LaSiGeNbO8 (I-4m2, tetragonal) by MACE-MPA-0 (machine-learned potential) → shear modulus (Hill average) 36.57 GPa, Young's modulus (Hill average) 101.3 GPa, elastic constant C11 222.2 GPa, elastic constant C12 53.53 GPa, elastic constant C13 105.7 GPa, elastic constant C33 440.0 GPa
gallium metaphosphate (Cc, monoclinic) by MACE-MPA-0+D3(BJ) (machine-learned potential) → shear modulus (Hill average) 49.32 GPa, Young's modulus (Hill average) 117.7 GPa, highest zone-centre vibration of the computed cell 1275 cm⁻¹, Poisson's ratio (Hill average) 0.193, longitudinal speed of sound in a polycrystal 6.351 km/s, transverse speed of sound in a polycrystal 3.916 km/s
Sn4SeS7 (P3m1, trigonal) by PET-OMAD-S+D3(BJ) (machine-learned potential) → shear modulus (Hill average) 25.52 GPa, Young's modulus (Hill average) 64.18 GPa, highest zone-centre vibration of the computed cell 327.3 cm⁻¹, energy of mixing from SnS2 and SnSe2 in the P-3m1 structure 3.893 meV/atom, Poisson's ratio (Hill average) 0.257
gallium phosphide by DFT (PBE) → shear modulus (Hill average) 52.04 GPa, Young's modulus (Hill average) 127.6 GPa, elastic constant C11 127.9 GPa, elastic constant C12 52.68 GPa, elastic constant C44 64.69 GPa, highest zone-centre vibration of the computed cell 348.4 cm⁻¹; vs expt.: shear modulus = 55.3 GPa (isotropic average of measured elastic constants), Young's modulus = 142 GPa, C11 = 138.2 GPa (single crystal, 300 K), C12 = 62 GPa (cubic), C44 = 70.47 GPa (single crystal, 300 K)
PtAlMo6 (Pm-3, cubic) by EAM (force field) → shear modulus (Hill average) 103.4 GPa, Young's modulus (Hill average) 269.9 GPa, highest zone-centre vibration of the computed cell 332.5 cm⁻¹, energy of mixing from Mo3Al and Mo3Pt in the Pm-3n structure 3.059 meV/atom, Poisson's ratio (Hill average) 0.305, longitudinal speed of sound in a polycrystal 6.014 km/s
Sb4SeS3I4 (Pm, monoclinic) by PET-MAD-S 1.6+D3(BJ) (machine-learned potential) → shear modulus (Hill average) 11.21 GPa, Young's modulus (Hill average) 28.54 GPa, highest zone-centre vibration of the computed cell 320.7 cm⁻¹, energy of mixing from SbSeI and SbSI in the Pnma structure 1.995 meV/atom, Poisson's ratio (Hill average) 0.274
NiCo6Fe2Si3 (P-3m1, trigonal) by PET-OMat-S (machine-learned potential) → shear modulus (Hill average) 62.47 GPa, Young's modulus (Hill average) 170.0 GPa, elastic constant C11 339.8 GPa, elastic constant C12 155.7 GPa, elastic constant C13 116.7 GPa, elastic constant C33 369.4 GPa
TiSiN2O (P2_1, monoclinic) by PBE+U → shear modulus (Hill average) 44.67 GPa, Young's modulus (Hill average) 114.2 GPa, Poisson's ratio (Hill average) 0.278